First-principles data

Q: What does r2SCAN+rVV10 give for monoclinic CuHgIO$_6$ in C2/m, #12?
A: The total magnetic moment per atom is 0.00 Bohr magnetons per atom.

Task: estimate the PBE result for F–Si(O)–CH2–Si–CH3 dimers at +1% strain.
Answer: destabilisation due to strain and steric congestion 1.11 eV per dimer

Q: What does RPBE give for a (101)-oriented surface of orthorhombic LaMgSi in Pnma, #62?
A: The energy of nitrogen adsorption with the revised Perdew–Burke–Ernzerhof (RPBE) functional is -2.01 eV.

Q: What does VASP (PBEsol) give for P-doped SiC (1×10¹⁶ cm⁻³) under +0.6% strain?
A: The impurity ionization energy is 44.0 meV, the root mean square (RMS) radius is 2.98 nm and the freeze-out temperature T$_f$ is 111 K.

Q: What does r2SCAN+rVV10 give for Ti6Sn5 in P63/mmc?
A: The volume per atom is 19.1 Å^3/atom.
Measurements on it find a volume of 19.04 Å³/atom (diffraction).

Q: What does our DFT code (r2SCAN) give for 10^19.3 cm⁻³ Be-doped CuGaS$_2$ from growth at 925 °C, Cu share 1 and anion share 1 (remark: in holes, at the solubility limit)?
A: The log10 of the doping limit in cm⁻³ is 21.18.

Q: What does r2SCAN give for RbBaBiF6 in Cm?
A: The heat of formation is -3.23 eV/atom.

Task: estimate the r2SCAN result for rhombohedral AuAlO$_2$ in R$\bar{3}$m, #166.
Answer: mass per unit volume 9.55 g/cm3, signed distance to the hull of all other phases (positive above) 14 meV atom⁻¹ and cohesive energy E$_c$ 5.26 eV/atom

Task: estimate the r2SCAN result for tetragonal La$_3$Ta$_2$N$_6$ in I4/mmm, #139.
Answer: mass per unit volume 8.57 g/cm3, cohesive energy E$_c$ 6.77 eV/atom and density of states at the Fermi energy 0.16 per eV per atom

Task: estimate the r2SCAN+D4 result for trigonal AgCuI$_2$ in P3m1, #156.
Answer: heat of formation -0.17 eV/atom

Task: estimate the r2SCAN result for a (11$\bar{2}$)-oriented surface of monoclinic MgAu$_9$ in P2/m, #10.
Answer: specific surface energy 0.84 J m⁻²

Task: estimate the r2SCAN+U result for Ba2CuFeO5 in Pmc21 (remark: the magnetic order is undecided).
Answer: total magnetic moment per atom 0.47 Bohr magnetons per atom

Task: estimate the r2SCAN result for a neutral Zn vacancy defect in orthorhombic Pt$_3$Cu$_2$Zn in Immm, #71.
Answer: change in net magnetic moment per vacancy 0.00 Bohr magnetons

Task: estimate the DFT code (PBEsol) result for Si: silicon with 3 Ag and 1 H added, structure e7a031.
Answer: energy relative to the initial configuration -0.29 eV

Task: estimate the r2SCAN+rVV10 result for Na2Eu3 in C2/m.
Answer: total magnetic moment per atom 0.00 Bohr magnetons per atom

Task: estimate the HSE06 result for CaHfS3 in Pnma.
Answer: theoretical min. direct gap 2.34 eV

Q: What does PBE give for pyrite-type MgO$_2$ (compare: mixture)?
A: The DFT-PBE atomic volume is 9.78 Å^3/atom and the ΔE$_f$ (PBE) is -1.676 eV/atom.
In the lab, MgO2 (Pa-3) shows a formation enthalpy of -622 kJ/mol (298 K).

Task: estimate the the study of a defect (r2SCAN, against HSE06's band edges) result for interstitial H in Rb4SnO4 in P-1.
Answer: E$_{form}$ (mid-gap Fermi level, growth conditions favoring the defect) 0.08 eV

Task: estimate the r2SCAN+rVV10 result for rhombohedral Sc$_2$GeBr$_2$ in R$\bar{3}$m, #166.
Answer: volume per atom 24.6 Å^3/atom

Q: What does r2SCAN+rVV10 give for trigonal ZrSnS$_4$ in P$\bar{3}$m1, #164?
A: The total magnetic moment per atom is 0.00 Bohr magnetons per atom.

Task: estimate the r2SCAN+rVV10 result for rhombohedral Ac$_2$BiI$_2$ in R$\bar{3}$m, #166.
Answer: exfoliation energy per unit area 11.3 meV/Å^2

Q: What does r2SCAN+rVV10 give for a (100)-oriented surface of tetragonal Zr$_3$S$_4$ in I4/mmm, #139?
A: The specific surface energy is 0.72 J m⁻².

Task: estimate the PBE result for a (10$\bar{1}$4)-oriented surface of rhombohedral KZrSe$_2$ in R$\bar{3}$m, #166.
Answer: specific surface energy 0.24 J m⁻²

Task: estimate the r2SCAN result for a (211)-oriented surface of Heusler Pd$_2$ZrAl in Fm$\bar{3}$m, #225.
Answer: workfunction 3.85 eV

Q: What does r2SCAN give for RhZnGa in Pnma?
A: The theoretical electronic band gap is 0.00 eV.

Q: What does r2SCAN+rVV10 give for tetragonal ZrSbH in P4/nmm, #129?
A: The volume per atom is 15.7 Å^3/atom.

Task: estimate the r2SCAN result for trigonal Ga$_5$Al(BO$_3$)$_6$ in P$\bar{3}$, #147.
Answer: total magnetic moment per atom 0.00 Bohr magnetons per atom

Task: estimate the r2SCAN+rVV10 result for the (112) surface of CaAu2 in I4/mmm.
Answer: workfunction 3.36 eV

Q: What does r2SCAN+rVV10 give for tetragonal Ta$_2$NbBi in I4/mmm, #139?
A: The heat of formation is 0.01 eV/atom.

Task: estimate the r2SCAN result for tetragonal Sr$_2$MnNbO$_6$ in I4/m, #87.
Answer: volume per atom 12.5 Å^3/atom

Task: estimate the r2SCAN result for a (210)-oriented surface of orthorhombic AgHg in Pmma, #51.
Answer: workfunction 4.17 eV

Q: What does r2SCAN+rVV10 give for cubic K$_4$GeSe$_4$ in P$\bar{4}$3n, #218?
A: The mass per unit volume is 3.15 g/cm3, the signed distance to the hull of all other phases (positive above) is -35 meV atom⁻¹ and the cohesive energy E$_c$ is 3.25 eV/atom.
As measured, K4GeSe4 (cubic) has a density of 3.155 g/cm³ (203 K, X-ray density).